crystal	space group	system	method	remark	result	measured
AlC2NSi2	Cmc21, orthorhombic	-	HSE06	-	calculated Eg (direct) 4.05 eV	-
delafossite AgInO2	R-3m	-	r2SCAN	-	cell volume per atom 15 Å^3/atom	volume = 14.63 Å³/atom (diffraction)
Hg2In3AlSn2P8	P-4	-	r2SCAN+rVV10	-	hydrogenic donor binding energy 5.0 meV; donor Bohr radius 100.8 Å; static permittivity εs in the screened Coulomb potential of a point charge 14.3	-
Co6H5O12	P1, triclinic	-	r2SCAN+U	the magnetic order is undecided	largest atomic magnetic moment 0.35 μB; saturation magnetic polarisation Js 0.07 T; E(lowest non-FM order) − E(FM) 0.0 meV per magnetic atom	-
La2O6TiV	P21/c, monoclinic	(10-1)-oriented surface	r2SCAN+U	-	γ_surf 1.4 J/m^2	-
InP2Y	P3m1, trigonal	-	HSE06	-	calculated Eg (direct) 1.62 eV; calculated band gap including spin-orbit coupling 1.31 eV	-
C12GeSi11	P31m, trigonal	-	HSE06	-	calculated energy gap 3.2 eV	-
Cu2O3	Fdd2	(011) surface	r2SCAN	may be polar	γ_surf 0.9 J/m^2	-